With PET-OMAD-S+D3(BJ) (machine-learned potential), we obtain for HfSiO4 (F-43m) a volume per atom of 23 Å³/atom. In the lab, HfSiO4 (I41/amd) shows a volume of 10.73 Å³/atom (diffraction). With MACE-MPA-0 (machine-learned potential), we obtain for SrPbZr2O6 (Pmm2) ((010) biaxial strain, ε = -1.6%) a volume per atom of 15 Å³/atom.